LDA+U run on tetragonal intermetallic Ba4CuAuBi2 in P4/mmm (remark: doubtful: the gap is so narrow that the bands may be crossed or inverted) finished: theoretical smallest direct gap = 0.545 eV
DD-RSH-CAM run on monoclinic C16Co3CrNO14 in P2_1/m finished: theoretical smallest direct gap = 5.044 eV
MS2 run on tetragonal strontium calcium sulfide Sr4CaS5 in I4/mmm finished: theoretical smallest direct gap = 2.915 eV
rev-vdW-DF2 run on monoclinic C13H10N4Te5 in C2 finished: theoretical smallest direct gap = 1.230 eV
r2SCAN run on rhombohedral potassium yttrium indium chloride KYIn2Cl6 in R3, +1.5% shear strain between [1-100] and [0001] finished: theoretical smallest direct gap = 4.099 eV
HSE06+D3 run on beta-PbO in Pbcm finished: theoretical smallest direct gap = 3.459 eV; vs experimental value: PbO (P4/nmm): smallest direct gap 2.84 eV (300 K, optical absorption)
DD-RSH-CAM+SOC run on C4O2Se4 in P21/c, at 1.5 GPa finished: theoretical smallest direct gap = 4.296 eV
r2SCAN-L run on monoclinic C8H20AuF6N4P in C2/m (remark: doubtful: the k-points may have missed a band edge, or a crossing of bands) finished: theoretical smallest direct gap = 3.687 eV